Calculated properties

formula & symmetry & system & theory & remark & calculated E$_{g}$ (direct) [eV] & experiment \\
\hline
Ca3ZnO4 & Pm-3m & - & r2SCAN & - & 1.630 & - \\
ScGe2SbTe5 & P3m1 & -1% biaxial strain in the (0001) plane & PBEsol0 & - & 1.278 & - \\
tetragonal barium aluminum tantalate (Ba$_{2}$AlTaO$_{6}$) & P4/mmm & sheared by +5.4% between the [100] and [001] axes & TPSS & - & 1.343 & - \\
AlB2N2P & Cm & -1% biaxial strain in the (001) plane & PBE+D3 & doubtful: the gap is so narrow that the bands may be crossed or inverted & 1.174 & - \\
WMo3Te8 & P-6m2 & +3% uniaxial strain along [1-100], other dimensions held & rVV10 & - & 0.761 & - \\
hexagonal cadmium telluride & - & - & r2SCAN & - & 1.202 & CdTe (P63mc): band gap 1.47 eV (film, UV-Vis absorption) \\
orthorhombic tin monoxide (SnO) & Pmn2$_{1}$ & uniaxially strained by +2% along [001], zero transverse strain & PBE+D3(BJ) & - & 1.938 & unstrained SnO (P4/nmm): smallest direct gap 2.27 eV \\
calcite-type aluminum orthoborate & R$\bar{3}$c & - & r2SCAN & - & 6.956 & - \\
hexagonal GaI$_{3}$O$_{9}$ & P6$_{3}$ & under biaxial strain of +2.4% in the (0001) plane & PBE & - & 3.402 & unstrained GaI3O9 (P63): optical gap 3.94 eV (at an unstated temperature, by optical measurement) \\
monoclinic ordered CdW$_{0.5}$Mo$_{0.5}$O$_{4}$ & P2 & +2.4% [001] uniaxial strain & HSE06 & - & 3.883 & - \\
alpha-gallium nitride & - & sheared by +5.4% between the [0001] and [11$\bar{2}$0] axes & MS2 & - & 1.663 & unstrained GaN (wurtzite, P63mc): band gap 3.4 eV (at Γ) \\
cubic hafnium(IV) nitride (Hf$_{3}$N$_{4}$) & I$\bar{4}$3d & - & HSE06@PBE & - & 3.068 & Hf3N4 (cubic Th3P4 type, I-43d): band gap 1.8 eV (nearly direct; spectroscopy combined with theory, soft X-ray spectroscopy) \\
SiSn & Cm & - & rSCAN & doubtful: the gap is so narrow that the bands may be crossed or inverted & 0.083 & - \\
ordered In$_{0.5}$Ga$_{0.5}$S & - & free-standing 2D crystal & PBE0@PBE & - & 3.633 & - \\
orthorhombic magnesium germanium phosphide (MgGeP$_{2}$) & Pna2$_{1}$ & - & vdW-DF-cx & - & 1.554 & MgGeP2 (sphalerite, F-43m): band gap 2.0 eV \\
NaLaW2O8 & I-4 & +1% uniaxial strain along [001] & PBE & - & 4.148 & unstrained NaLaW2O8 (I41/a): optical gap 4.07 eV (powder, UV absorption spectroscopy) \\
YGe2SbTe5 & P3m1 & +2.4% uniaxial strain along [0001] & r2SCAN & - & 0.595 & - \\
tetragonal GaTiTaO$_{6}$ & P4$_{2}$nm & at 2.5 gigapascals & PBEsol & - & 1.741 & - \\
tetragonal yttrium niobate (YNbO$_{4}$) & P$\bar{4}$m2 & at 6 gigapascals & GW (G0W0 from PBE) & - & 3.285 & YNbO4 (monoclinic fergusonite, C2/c) at ambient pressure: band gap 4.55 eV (powder, UV-vis diffuse reflectance) \\
monoclinic Sn$_{3}$ZnO$_{4}$ & Cm & - & HSE06@PBE & - & 2.376 & - \\
Hf2GeSiO8 & Cmm2 & - & PBEsol & - & 2.738 & - \\
trigonal InBN$_{2}$ & P3m1 & - & HSE06 & - & 1.925 & - \\
monoclinic ordered Si$_{0.25}$Ge$_{0.75}$O$_{2}$ & C2/m & - & PBE & - & 1.813 & - \\
CsLiSO & P3m1 & - & HSE06@PBE & - & 2.110 & - \\